With DFT-r2SCAN, we obtain for CoCuSn4 (P4/mmm, no. 123) a density of states within about 0.2 eV of the Fermi level of 0.395 states/eV per atom. Calculations on Sc2O3 (Immm, no. 71) with DFT-PBEsol yield an energy of formation of -3.6 eV/atom. Measurements on Sc2O3 (Ia-3) find a formation enthalpy of -1906.7 kJ/mol (298 K). With DFT-HSE06, we obtain for Ag2CuAsS4 (I-42m) a volume of 21 Å³/atom. Calculations on Al4P3As (P-4m2, no. 115) with LDA (VWN) yield a mean electron mass of 0.31 m_e. Calculations on NaBaSF (P4/nmm) (+1.2% uniaxial strain along [001]) with HSE06+BSE yield a refractive index at 589 nm with excitons of 2.117. With DFT-r2SCAN, we obtain for LaIrSb (P63/mmc) (on the lattice of LaNiSb) a calculated band gap of 0.0 eV. Calculations on PbZrO3 (Imma, no. 74) with DFT-HSE06 yield a volume of 14 Å³/atom. Experimentally, PbZrO3 (Pbam) has a volume of 14.27 Å³/atom (100 K, diffraction). Calculations on NiNbP2 (P63/mmc, no. 194) with r²SCAN+rVV10 yield a volume of 14 Å³/atom. Experimentally, NiNbP2 (Pnma) has a volume of 13.78 Å³/atom (diffraction).